{"compound": "Pb2Hf3S8", "space_group": "C2/m", "method": "r2SCAN+rVV10", "volume [Å³ per atom]": 24.8}
{"compound": "O₇P₂V₂", "space_group": "C2/m, No. 12", "method": "r2SCAN+U", "volume [Å³ per atom]": 11.2}
{"compound": "WFeAl intermetallic", "space_group": "I4mm, No. 107", "method": "DFT (r2SCAN)", "volume [Å³ per atom]": 13.4}
{"compound": "copper neptunium fluoride (CuNpF₆)", "space_group": "P-1, No. 2", "method": "r2SCAN+U", "volume [Å³ per atom]": 14.8}
{"compound": "ScHf2Ni2", "space_group": "P4/mbm", "method": "DFT (r2SCAN)", "volume [Å³ per atom]": 17.2}
{"compound": "F₆H₆O₂U", "space_group": "C2/m, No. 12", "method": "r2SCAN+rVV10", "volume [Å³ per atom]": 11.2}
{"compound": "C₂₂H₄₀N₂O₄", "space_group": "P-1, No. 2", "method": "r2SCAN+rVV10", "volume [Å³ per atom]": 8.0}
{"compound": "Cl₂F₄Rb₂Tc", "space_group": "C2/m, No. 12", "method": "DFT (r2SCAN)", "volume [Å³ per atom]": 21.2}
{"compound": "CrGa intermetallic", "space_group": "R-3m, No. 166", "method": "DFT (r2SCAN)", "volume [Å³ per atom]": 14.9, "measured": "volume = 13.78 Å³/atom (diffraction)"}
{"compound": "cesium silver tin fluoride (CsAgSnF₆)", "space_group": "P312, No. 149", "method": "DFT (r2SCAN)", "volume [Å³ per atom]": 21.6}
{"compound": "NaY3F10", "space_group": "Fm-3m", "method": "DFT (r2SCAN)", "volume [Å³ per atom]": 13.5}
{"compound": "WC-type SZr", "method": "DFT (r2SCAN)", "volume [Å³ per atom]": 17.9, "measured": "SZr (P4/nmm): volume = 19.88 Å³/atom (diffraction)"}